According to GGA-PBE, a (0001) film of AuAg3 (about 9 Å thick, with Pt for the outermost Ag) has an E_vac − EF of 5.46 eV.

According to r²SCAN, a Sc dopant on a Ti site in TaTiSi4 (F222) (1 of 6 replaced) has a unit-cell parameter a of 4.819 Å, a length of lattice vector b of 8.314 Å, a unit-cell edge length c of 8.598 Å, an avg. dopant–NN distance (14 neighbors) of 2.871 Å and an atomic volume change ΔΩ/Ω0 of 1.087 %.

At the r2SCAN+SOC level, a Bi dopant on a Se site in Rh2CuSe4 (I41/amd) (1 of 16 replaced) (remark: doubtful: it includes the strain energy of another functional's geometry) shows a substitution energy E_sub of 0.94 eV.

At the GGA-PBE level, a neutral N vacancy in In4PN3 (P-43m) (32-atom cell) shows an average nearest-neighbor outward relaxation at the defect site of 0.057 Å and a largest host-atom relaxation distance of 0.320 Å.

According to GLLB-SC, the (0001) surface of 4H diamond (C) (P63/mmc) (4.1 Å film, hydrogen-capped) has a theoretical smallest direct gap of 6.433 eV. In the lab, bulk C (diamond, Fd-3m) shows a smallest direct gap of 7.02 eV (single crystal, 295 K, type IIb, optical).

At the GGA-PBEsol level, a S dopant on a N site (site 2 of 4) in WNb4CN4 (P3m1) (1 of 16 replaced) shows a substitution energy E_sub of 2.43 eV.

According to r²SCAN, La3Te2S (I4/mmm) has a C33 of 114.5 GPa, a C44 of 17.55 GPa, a highest zone-center phonon frequency of the computed cell of 284.7 cm-1, a νH of 0.291, an isotropic aggregate VP of 4.016 km/s and a vt (polycrystal) of 2.180 km/s.

At the LDA level, a neutral interstitial H atom in zirconium(III) nitride (P63/mmc) (supercell of 36 atoms) shows a DOS near EF (about ±0.4 eV) of 0.258 states/eV per atom.

According to GGA-PBE, the VTiHfN3(010) surface (Imm2) (4.4 Å thick film) has a mean NN distance of 2.098 Å, a vertical distance between the film's topmost and bottommost nuclei of 2.562 Å and a minimum interatomic distance of 2.085 Å.

According to GGA-PBEsol, the (11-20) surface of ZnHfO3 (R3c) (7.9 Å film) has a mean NN distance of 1.965 Å, a vertical distance between the film's topmost and bottommost nuclei of 7.243 Å and a minimum interatomic distance of 1.844 Å.

At the LDA level, the (11-20) surface of NaNbO3 (R3c) (5.4 Å film) shows a VBM depth below vacuum of 5.95 eV.

According to GGA-PBE, Cr3Mo (Fm-3m) has a B0 of 255 GPa.

According to PW91, In3SbBi2 (P3m1) has a DOS near EF (about ±0.4 eV) of 0.085 states/eV per atom.

At the r²SCAN level, the Sn2GeSi(11-20) surface (R3m) (H-passivated thin film, t = 8.5 Å) shows a theoretical smallest direct gap of 1.172 eV.

At the r²SCAN level, VZrP (Pnma) shows a unit-cell parameter a of 6.608 Å, a length of lattice vector b of 3.514 Å and a unit-cell edge length c of 7.897 Å. In experiments on VZrP (Pnma), a = 6.602, b = 3.538, c = 7.908 Å (diffraction, on the paper's own axes).

According to WC, the FeTiSb4(100) surface (I422) (6.6 Å thick film) has a magnetic moment of 0.28 Bohr magnetons per atom.

According to GGA-PBEsol, In4Ga2PSb5 (P3m1) has a theoretical Eg of 0.00 eV.

At the PET-MAD-S 1.6 (machine-learned potential) level, a neutral interstitial B atom in MoTiN2 (P-3m1) (36-atom cell, chemical potentials of the pure elements) shows an energy of formation of 2.54 eV.

According to r2SCAN+D4, the wurtzite magnesium telluride(11-20) surface (11.5 Å thick film) has an E_vac − E_CBM of 2.83 eV.

At the GGA-PBEsol level, the (010) surface of Pb5SSe4 (Immm) (12.4 Å film) (remark: doubtful: it includes the strain energy of another functional's geometry) shows a surface formation energy of 0.24 J/m².

At the GGA-PBEsol level, GaIn2Sb3 (P3m1) shows a Voigt–Reuss–Hill shear modulus of 23.20 GPa, an aggregate Young's modulus Y (VRH) of 59.65 GPa, a C11 of 80.34 GPa, a C12 of 30.56 GPa, a C13 of 26.64 GPa and a C33 of 88.51 GPa.

According to GGA-PBEsol, a Sn dopant on a Si site in ZnSiSb2 (R3m) (1 of 13 replaced) has a substitution energy E_sub of -0.51 eV.

At the BLYP level, Cd2TeSe (P-4m2) shows a cell volume per atom of 34.1 Å^3/atom.

At the PET-MAD-S 1.6 (machine-learned potential) level, a Zn dopant on a Sr site in rocksalt strontium monotelluride (Fm-3m) (1 of 16 replaced) shows a substitution energy E_sub of 4.21 eV.

According to r²SCAN, the AlInN2(010) surface (Cm) (6.6 Å thick film) has a mean NN distance of 1.900 Å, a vertical distance between the film's topmost and bottommost nuclei of 5.326 Å and a minimum interatomic distance of 1.795 Å.

According to GGA-PBE, Cr2NaS4 (P2/m) has a unit-cell parameter a of 5.891 Å, a length of lattice vector b of 3.464 Å, a unit-cell edge length c of 6.894 Å, a mass per unit volume of 3.013 g/cm^3, a mean NN distance of 2.454 Å and a conventional unit-cell parameter β of 90.48 degrees.

At the r²SCAN level, a neutral Cu interstitial in ThCu2Si2 (I4/mmm) (25-atom cell) shows a largest host-atom relaxation distance of 0.396 Å.

At the GGA-PBEsol level, Ru3LuB2 (P6/mmm) shows a DOS near EF (about ±0.4 eV) of 0.650 states/eV per atom.

At the PET-OMAD-S (machine-learned potential) level, WHfN2 (P-6m2) shows a Voigt–Reuss–Hill shear modulus of 187.4 GPa, an aggregate Young's modulus Y (VRH) of 463.1 GPa, a C11 of 559.4 GPa, a C12 of 134.0 GPa, a C13 of 165.0 GPa and a C33 of 580.2 GPa.

According to BLYP, a Zr dopant on a Hf site in Ti4HfN5 (I4/m) (25% Zr substitution) has a DOS near EF (about ±0.4 eV) of 0.439 states/eV per atom.

According to r²SCAN, a Mg dopant on a Sc site in VScBr6 (P-31m) (1 of 6 replaced) (remark: doubtful) has a DOS near EF (about ±0.4 eV) of 0.382 states/eV per atom and a DOS spin polarization near EF of 99.33 %.

According to r2SCAN+D3(BJ), AsP (R3m) has a cell volume per atom of 18.7 Å^3/atom.